We ran MVS on GaHfNi in P-62m, No. 189 (under biaxial strain of -3% in the (0001) plane) and found that its average DOS within approximately ±0.2 eV of the Fermi level is 0.413 states/eV per atom.
We ran rev-vdW-DF2 on VHfCN in R3m (-1.5% uniaxial strain along [1-100]) and found that its average DOS within approximately ±0.2 eV of the Fermi level is 0.442 states/eV per atom and its avg. Fermi velocity vF is 4.004 10⁵ m/s.
We ran HSE06 on gamma′-trinickel aluminide in Pm-3m, No. 221 (under uniaxial strain of +0.8% in the [111] direction) and found that its average DOS within approximately ±0.2 eV of the Fermi level is 0.214 states/eV per atom, its near-EF spin polarization is 18.79 % and its highest spin moment of any atom is 0.559 Bohr magnetons. Experiment gives unstrained Ni3Al (cubic Cu3Au type (L1_2), Pm-3m) an ordered moment of 0.075 μB (for Ni, magnetisation).
We ran HSE12s on Ga2SSb2Se5 in P-3m1, No. 164 (under uniaxial strain of +0.5% in the [11-20] direction) and found that its average DOS within approximately ±0.2 eV of the Fermi level is 0.103 states/eV per atom.
When FeNaP in P4/nmm, No. 129 (P = 3 GPa) is calculated with vdW-DF-cx, the average DOS within approximately ±0.2 eV of the Fermi level is 0.439 states/eV per atom.
When Pt2S4TaTe2 in C2/m, No. 12 (under biaxial strain of +4.5% in the (001) plane) is calculated with BEEF-vdW, the average DOS within approximately ±0.2 eV of the Fermi level is 0.543 states/eV per atom.
We ran MS-B86bl on AsMoPTa in Imm2, No. 44 (+1.5% [100] uniaxial strain, lateral dimensions fixed) and found that its average DOS within approximately ±0.2 eV of the Fermi level is 0.379 states/eV per atom and its avg. Fermi velocity vF is 4.851 10⁵ m/s.
We ran HSE06+D3(BJ) on Ti3SSe3Te2 in P3m1 and found that its average DOS within approximately ±0.2 eV of the Fermi level is 0.202 states/eV per atom.